DFT results

crystal	space group	method	result	measured
FeSi$_{23}$O$_{48}$	C2, No. 5	r2SCAN	shear modulus of elasticity 41 GPa; elastic modulus 91 GPa	-
HfTaC$_{2}$	R$\bar{3}$m, No. 166	r2SCAN	shear modulus of elasticity 220 GPa; elastic modulus 529 GPa	HfTaC2 (alloy, Fm-3m): Young's modulus 523.8 GPa
Ca$_{2}$Mg$_{3}$Al	R$\bar{3}$m, No. 166	r2SCAN+rVV10	shear modulus of elasticity 27 GPa; elastic modulus 64 GPa	-
ScB12	Fm-3m	r2SCAN	shear modulus of elasticity 203 GPa; elastic modulus 467 GPa	-
Sc$_{3}$Sn	P6$_{3}$/mmc, No. 194	r2SCAN	shear modulus of elasticity 42 GPa; elastic modulus 105 GPa	-
ordered Mg$_{0.25}$Zn$_{0.75}$O	I$\bar{4}$2m, No. 121	r2SCAN+rVV10	shear modulus of elasticity 42 GPa; elastic modulus 114 GPa	-
ScGa$_{3}$O$_{6}$	R3, No. 146	r2SCAN+U	shear modulus of elasticity 92 GPa; elastic modulus 242 GPa	-
Pt2Cd	I41/amd	r2SCAN	shear modulus of elasticity 57 GPa; elastic modulus 155 GPa	-
ScNiRu	Imma, No. 74	r2SCAN	shear modulus of elasticity 67 GPa; elastic modulus 178 GPa	-
jadeite (NaAlSi2O6)	C2/c	r2SCAN+rVV10	shear modulus of elasticity 90 GPa; elastic modulus 223 GPa	shear modulus 84 GPa (clinopyroxene)
CrCo	P4/mmm	r2SCAN	shear modulus of elasticity 84 GPa	-
ThPdIn	P$\bar{6}$2m, No. 189	r2SCAN	shear modulus of elasticity 40 GPa; elastic modulus 106 GPa	-